First-principles data

monoclinic Li₅GaS₄ [P2₁/m], substitutional Se impurity at the S site (Se_S) (site 1 of 3), 1 out of 16 by vdW-DF -> calculated widest band gap in the vicinity of the Fermi level 2.959 eV, calculated ε(lowest unoccupied) − ε(highest occupied) 2.959 eV
GeO, substitutional Al impurity at the Ge site (Al_Ge) in a sheet, 6.25% Al doping by DFT (PBEsol) (remark: doubtful) -> ionization potential (IP) 4.22 eV
(112̄0)-oriented hexagonal SrNiCuSi surface [P6̄m2], 8.1 Å thick film by DFT (PBEsol) -> specific surface energy 1.28 J m⁻²
(001)-oriented tetragonal ZrNiGe surface [P4/nmm], 12.8 Å thick film by DFT (PBEsol) -> specific surface energy 1.64 J m⁻²
(100)-oriented orthorhombic YAu surface [Cmcm], 5.5 Å thick film by r2SCAN+SOC -> density of electronic states g(E) within roughly 0.2 eV on either side of the Fermi level 0.667 states/eV per atom
(010)-oriented orthorhombic Ir₃B₂ surface [Fdd2], 6.0 Å thick film by BEEF-vdW -> calculated energy band gap 0.00 eV
tetragonal BeAgVO₄ [I4̄], neutral Ag vacancy defect (Va_Ag), 35-atom cell, μ_i = μ_i(pure element) by r2SCAN+D3(BJ)-ATM -> formation energy 1.34 eV
(101)-oriented tetragonal BaZnSe₂ surface [P4₂/m], 12.8 Å thick film by hybrid DFT (HSE06) -> ionization potential (IP) 5.92 eV
BaCuSi [P4/nmm], neutral Si vacancy, 24-atom cell by rMS-RPBEl -> density of electronic states g(E) within roughly 0.4 eV on either side of the Fermi level 0.540 states/eV per atom
tetragonal Cu₂InO₄ [I4₁/a], neutral He interstitial (Heᵢ), 28 atoms per supercell by hybrid DFT (HSE06) -> total magnetic moment per cell 3.999 Bohr magnetons, maximum spin magnetic moment on a single atom 0.658 Bohr magnetons
Ti3SnO8 [Immm] by GW (G0W0@PBEsol) -> calculated energy band gap 3.28 eV
(112̄0)-oriented hexagonal Zr₄GaSnC₂ surface [P6̄m2], 8.3 Å thick film by DFT (LDA) -> density of electronic states g(E) within roughly 0.2 eV on either side of the Fermi level 0.597 states/eV per atom
W6Si3C2N [P2] by hybrid DFT (HSE06) -> enthalpy of formation 0.11 eV/atom
(110)-oriented tetragonal InAlP₂ surface [I4̄2d], 6.0 Å thick film by hybrid DFT (HSE06) -> calculated energy band gap 1.40 eV [observed: In0.5Al0.5P (zincblende random alloy, F-43m): smallest direct gap 2.6 eV (film, low-temperature optical absorption)]
hexagonal Fe₅Si₃ [P6₃/mcm] by DFT (r2SCAN) -> density of electronic states g(E) within roughly 0.4 eV on either side of the Fermi level 0.700 states/eV per atom, spin polarization P close to the Fermi level -61.60 %, maximum spin magnetic moment on a single atom 2.326 Bohr magnetons [observed: ordered moment 1.05 μB (Mn5Si3 type, for Fe, one of two inequivalent Fe sites)]
trigonal Cd₇HgSe₈ [P3m1], neutral Se vacancy defect (Vac_Se) (site 6 of 8), 48-atom cell, μ_i = μ_i(pure element) by hybrid DFT (HSE06) (remark: doubtful: it includes the strain energy of another functional's geometry) -> formation energy 3.17 eV